DFT results

B1WC gives RbClF (I4/mmm) a calculated band gap of 4.69 eV. r2SCAN+D4 gives InGaSSe2 (Cc) (remark: doubtful: it includes the strain energy of another functional's geometry) a formation energy of -0.69 eV/atom. RS-DDH predicts that Cs2KZrOH5 (I4mm) has a calculated band gap of 4.47 eV. r2SCAN gives AgCuAl2S4 (I-42m) a mean electronic relative permittivity of 5.648 and a long-wavelength refractive index (mean over directions) of 2.377. PBEsol gives Sr2MgAg (R3m) a bulk modulus of 19 GPa. PBEsol predicts that La3FeBi (R3m) has a density of states within about 0.4 eV of the Fermi level of 0.772 states/eV per atom. r2SCAN gives Co2NiSi3P6 (C2) (+1.2% biaxial strain in the (010) plane) (remark: without LO-TO splitting) a highest zone-center phonon of 520 cm-1. PBEsol+DMFT predicts that rock salt TiN (-2.4% biaxial strain in the (111) plane) has a largest lasting moment of a d shell in the paramagnet of 0.048 μB, a largest instantaneous moment of a d shell of 1.427 μB and a mass enhancement of the quasiparticles of 1.170. r2SCAN predicts that Sr3MgIn2 (P4/mmm) has a formation energy of -0.38 eV/atom. HSE06 predicts that Ag2GaBSe3S (P1) has an electron effective mass of 0.16 m_e. PBEsol predicts that BaWSe4 (I41/amd) (-1% biaxial strain in the (001) plane) has an energy relative to the unstrained cell of 1.001 meV/atom and a mean in-plane stress, positive in tension of -0.475 GPa. MACE-MPA-0 (machine-learned potential) predicts that Mn3ZnC (Pm-3m) has a volume of 11.6 Å³/atom. r2SCAN predicts that Sr3CaO4 (Pm-3m) (-0.5% uniaxial strain along [001]) has an energy relative to the unstrained cell of 0.256 meV/atom and a uniaxial stress, positive in tension of -0.897 GPa. PET-OMat-S (machine-learned potential) gives Cu2NiGeS4 (I-4) a shear modulus (Hill average) of 25.75 GPa, a Young's modulus (Hill average) of 69.42 GPa, an elastic constant C11 of 95.15 GPa, an elastic constant C12 of 65.59 GPa, an elastic constant C13 of 65.88 GPa and an elastic constant C33 of 99.82 GPa. SevenNet-0 (machine-learned potential) gives Pd4AuSn (C2/m) (+1.5% uniaxial strain along [001]) a volume of 16.8 Å³/atom. r2SCAN gives PrRhSi (P4/nmm) (remark: doubtful) a formation energy of -1.00 eV/atom. PBEsol predicts that Mo6AlSn (Pm-3) has a bulk modulus of 238 GPa. LDA gives Al4Sb3As (R-3m) (remark: doubtful: it includes the strain energy of another functional's geometry) a formation energy of -0.05 eV/atom. LDA predicts that Mg2AgInS4 (I-42m) (remark: doubtful) has a hole mass (harmonic mean over directions) of 0.494 m_e. PBEsol predicts that cubic Hf3N4 (I-43d) (-3% uniaxial strain along [110]) has an energy relative to the unstrained cell of 12.33 meV/atom and a uniaxial stress, positive in tension of -13.03 GPa. r2SCAN+rVV10 gives TaB2F8 (C2/m) a volume of 13.3 Å³/atom. LDA gives Na8Se3O (Pm-3m) (remark: doubtful: it includes the strain energy of another functional's geometry) an energy of mixing from Na2Se and Na2O in the Fm-3m structure of 70.6 meV/atom. HSEsol gives Fr4K2IBr5 (Cm) (remark: doubtful: it includes the strain energy of another functional's geometry) an energy of mixing from Fr2KI3 and Fr2KBr3 in the P-3m1 structure of 2.950 meV/atom. HSE06 predicts that MgZn2P2 (P-3m1) (remark: without LO-TO splitting) has a highest zone-center phonon of 297 cm-1. r2SCAN+SOC gives LuAgSeTe (R-3m) a volume of 26.3 Å³/atom. r2SCAN+D3(BJ) predicts that C2BrNO (P-1) has a volume of 18.9 Å³/atom. PBEsol predicts that SrCa2P2 (P-3m1) has a long-wavelength refractive index (mean over directions) of 2.633. r2SCAN predicts that Ga2Al4Sb3As3 (Pmm2) has a volume of 26.0 Å³/atom. r2SCAN gives β-MgAgSb (P4/nmm) (+2.25% biaxial strain in the (100) plane) (remark: doubtful) a longest distance from Ag to its first shell of neighbours of 3.148 Å. PBEsol predicts that zinc blende GaSb (+2.4% shear strain between [001] and [110]) (remark: without LO-TO splitting) has a highest zone-center phonon of 222 cm-1. As measured, unstrained GaSb (zinc blende, F-43m) has a highest zone-centre phonon of 225.6 cm⁻¹ (Raman scattering). r2SCAN predicts that Pb2BO3Br (P321) has a lattice constant a of 4.990 Å, a lattice constant c of 6.789 Å, a density of 6.275 g/cm³, a mean distance to the nearest neighbour of 1.934 Å and a mean distance from Pb to its 3 nearest neighbours of 2.314 Å. As measured, it has a = 4.96, c = 6.733 Å. PET-MAD-S 1.6 (machine-learned potential) predicts that Na2CaHfTe4 (P2/m) (at 6 GPa) has a volume of 26.4 Å³/atom.